r2SCAN gives Mn₆ZnSnN₂ [P4/mmm] (+1% uniaxial strain parallel to [100]) a volume per atom of 13 A^3/atom.

PBEsol predicts that Co₂AuSn [P4/mmm] has a volume per atom of 14 A^3/atom.

BEEF-vdW gives tantalum(II) oxide (TaO) [I4̄m2] a volume per atom of 13 A^3/atom. In experiments on TaO (Fm-3m), the volume is 10.50 Å³/atom (diffraction).

r2SCAN gives Mn₁₄FeGa [Amm2] (remark: doubtful) a volume per atom of 14 A^3/atom.

vdW-DF-cx gives B2 VRu [Pm-3m] (at 16 GPa) a volume per atom of 13 A^3/atom. Experiment gives VRu (Pm-3m) at ambient pressure a volume of 13.37 Å³/atom (diffraction).

SOGGA11 predicts that VTi₂Si₂C₅ [P3m1] has a volume per atom of 12 A^3/atom.

LDA+SOC predicts that ordered TiS₁.₅Te₀.₅ [P3m1] (pressure: 6 GPa) has a volume per atom of 17 A^3/atom.

SevenNet-l3i5 (machine-learned potential) predicts that MgGaSiN3 [Cc] has a volume per atom of 11 A^3/atom.

PET-OMat-S (machine-learned potential) gives TaNbO5 [Pm] (+0.8% biaxial strain in the (001) plane) a volume per atom of 14 A^3/atom.

PBEsol predicts that alpha′-Ag3In [Pm-3m] (+1.2% uniaxial strain along [111]) has a volume per atom of 18 A^3/atom. In experiments on unstrained Ag3In (Pm-3m), the volume is 17.79 Å³/atom (diffraction).

SevenNet-0 (machine-learned potential) gives Cs₂NaNbOF₅ [I4mm] (+0.5% uniaxial strain parallel to [110]) a volume per atom of 18 A^3/atom.

PBEsol predicts that HfFePd₆ [P4/mmm] has a volume per atom of 15 A^3/atom.

r2SCAN gives PtCo₂ [Fd3̄m] (magnetic configuration: parallel) a volume per atom of 12 A^3/atom.

r2SCAN gives Sn₂Cd₄Se₃Te₃ [Cm] a volume per atom of 33 A^3/atom.

PBEsol predicts that CdSr₂MnO₅ [Immm] (remark: not the ground state) has a volume per atom of 13 A^3/atom.

LDA gives tungsten(VI) oxytetrabromide (WOBr₄) [I4] ((001)-plane biaxial strain: -2.25%) a volume per atom of 23 A^3/atom.

PET-MAD-S 1.6+D3(BJ) (machine-learned potential) predicts that In3BP2Sb2 [Cm] has a volume per atom of 25 A^3/atom.

optB88-vdW gives Ag₅Al₂ [I4/mmm] (pressure: 2.5 GPa) a volume per atom of 17 A^3/atom.

MACE-MPA-0 (machine-learned potential) gives AlGa₃P₂As₂ [Cm] a volume per atom of 22 A^3/atom.

HSE06+D3 gives LiCdI₃ [C2/m] (+1.6% uniaxial strain parallel to [100]) a volume per atom of 38 A^3/atom.

MACE-MPA-0 (machine-learned potential) predicts that Ba₂PtO₂F₂ [I4/mmm] ((110)-plane biaxial strain: -1.2%) has a volume per atom of 18 A^3/atom.

PBEsol gives Ba3Ge2Si2 [Immm] (at 4.5 GPa) a volume per atom of 26 A^3/atom.

PBEsol predicts that Hg₂Cd₃Se₄Te [Imm2] ((100)-plane biaxial strain: -1%) has a volume per atom of 29 A^3/atom.

MACE-MPA-0 (machine-learned potential) predicts that Na₄ZnP₂ [R3̄m] has a volume per atom of 25 A^3/atom.